Pt2Sc2O7 (Fd-3m), temperature: 300, grain: 20 by r²SCAN => r2SCAN-BTE phonon thermal conductivity at 300 K, maximised over all directions 15.02 W m-1 K-1, mean κ_lat at 300 K with no phonon–isotope scattering (r2SCAN phonon BTE) 15.05 W m-1 K-1, proportion of heat-carrying phonon scattering due to four-phonon interactions in an r2SCAN BTE calculation at 300 K 5 %, phonon mean free path at which the normalized cumulative κ_L reaches 0.5 (BTE with r2SCAN, T = 300 K) 160.6 nm
TaVP (I4/mmm) by PBEsol => total magnetic moment per atom 0.0 μB per atom
orthorhombic YBO2Se (Cmc21) by r²SCAN => V/N 19 Å³/atom
Na2PdSn2 (I41/amd) by r²SCAN => color coordinate difference a* − b* 2
rhombohedral BiSbTe2S (R3m) by r2SCAN, averaged at 300 K => avg. m_h* 0.15 m₀
tetragonal KInSe2 (I-42d) by r²SCAN => V/N 33 Å³/atom; vs observed: KInSe2 (C2/c): volume 31.17 Å³/atom (diffraction)
Ba3CaP2Cl2 (Cm) by at 0 K, r2SCAN+rVV10 => maximum r_ij^S 4.85 pm/V, maximum clamped electro-optic figure of merit n³r 58.3 pm/V, maximum clamped EO figure of merit n³r/ε_r (ε_r in the field direction) 3.89 pm/V
tetragonal SrI2F (P4/nmm) by r2SCAN, from the optical spectrum => free-carrier plasma energy 4.30 eV
tetragonal BaHg2F6 (I4/mmm) by r²SCAN => total magnetic moment per atom 0.0 μB per atom
trigonal Li2MgBi2 (P-3m1) by r2SCAN+rVV10 => ρ 6.35 g/cm³, energy relative to the most stable decomposition products 193 meV per atom, cohesive energy 2.32 eV atom⁻¹, D(E_F) 0.45 per eV per atom
orthorhombic NaBi3O4Cl2 (Amm2) by HSE06 => calculated electronic band gap 3.5 eV; vs observed: NaBi3O4Cl2 (alloy, I4/mmm): band gap 3.04 eV (UV-vis diffuse reflectance)
Hf2TaN4 (Cmmm) by PBE => E_f -1.4 eV atom⁻¹
monoclinic ordered SnSe0.5S0.5 (P21/m) by rev-vdW-DF2 => E_f -0.5 eV atom⁻¹
CaP (Fm-3m), wavelength: 800, thickness: 10 by PBEsol => b* value 58, C* 63, solar absorptance of a flat surface 45 %, T_vis (daylight, 10 nm thick film) 82 %, hyperbolic bandwidth 0.00 eV, ΔR between polarizations at 800 nm 0 points
orthorhombic TiGeO4 (Pnc2) by r²SCAN => E_f -2.5 eV atom⁻¹
Zr2VO5(PO4) (Aem2) by PBEsol => calculated electronic band gap 3.0 eV
Be2ThF8 (I-4m2) by r²SCAN => V/N 13 Å³/atom
tetragonal ThBiPo (P4/nmm) by isotropic Eliashberg theory in PBEsol => T_c (isotropic Migdal–Eliashberg) 0.0 K
monoclinic ordered Cd0.5Zn0.5GeO3 (C2/c) by HSE06 => total magnetic moment per atom 0.0 μB per atom
H3AsO3 (P-3) by r2SCAN+rVV10 => V/N 13 Å³/atom
perovskite lanthanum scandium oxide by r²SCAN => ε_inf 4.63, lowest optical phonon frequency at Γ 92 cm^-1, highest zone-centre phonon wavenumber with the longitudinal-optical (LO) correction 669 cm^-1, average frequency of the IR-active modes 178 cm^-1
In3P2SBr (Pmn21) by r2SCAN+rVV10 => calculated electronic band gap 1.3 eV
MnFe5Si2 (P4/mmm) by r²SCAN => V/N 11 Å³/atom
hexagonal SrPdAs (P63/mmc) by r²SCAN => electrical resistivity at 300 K 31 μΩ cm